{"formula": "BaSrZnTeO6", "sg": "F-43m, cubic", "xc": "r2SCAN", "enthalpy of formation [eV per atom]": -2.22}
{"formula": "monoclinic As2Te3", "xc": "r2SCAN+rVV10", "bulk modulus B0 [GPa]": 26, "measured": "bulk modulus 24 GPa (powder, high-pressure X-ray diffraction)"}
{"formula": "Ti4GeSi7", "sg": "I212121, orthorhombic", "case": "boron interstitial defect", "xc": "r2SCAN", "volume change on inserting one B atom [Å3]": 4.1, "total magnetic moment of the cell with one extra B atom relative to the pristine cell [μ_B]": 0.00}
{"formula": "chalcopyrite TlCuS2", "sg": "I-42d", "xc": "r2SCAN", "ρ [g/cc]": 6.19, "energy relative to competing phases [meV atom⁻¹]": 1, "cohesive energy [eV per atom]": 3.28, "density of states at the Fermi energy [per eV per atom]": 0.02, "measured": "density 6.32 g/cm³ (chalcopyrite)"}
{"formula": "Zr2TiC2(001) slab", "sg": "C2/m, monoclinic", "xc": "r2SCAN", "work function [eV]": 2.86}
{"formula": "Sm3Au3Bi4", "sg": "I-43d, cubic", "xc": "HSE06+D3", "remark": "4f moments left out", "magnetic moment [μ_B/atom]": 0.00}
{"formula": "Sc7NbW12O48", "sg": "P1, triclinic", "xc": "r2SCAN", "remark": "the magnetic order is undecided", "magnetic moment [μ_B/atom]": 0.03}
{"formula": "In8SbAs7", "sg": "F-43m, cubic", "xc": "HSE06 with spin-orbit coupling", "HSE06 band gap including spin-orbit coupling [eV]": 0.07, "valence-band-edge spin splitting calculated with HSE06 [meV]": 0.000, "HSE06 spin-splitting energy ΔE at the CBM [meV]": 0.000, "linear spin-splitting coefficient at the conduction band minimum (HSE06) [eV Å]": 0.00, "Rashba-like share of the spin pattern at the bottom of the conduction band (HSE06 hybrid functional) [%]": 0.00, "valley splitting at the valence band maximum (HSE06) [meV]": 0.000}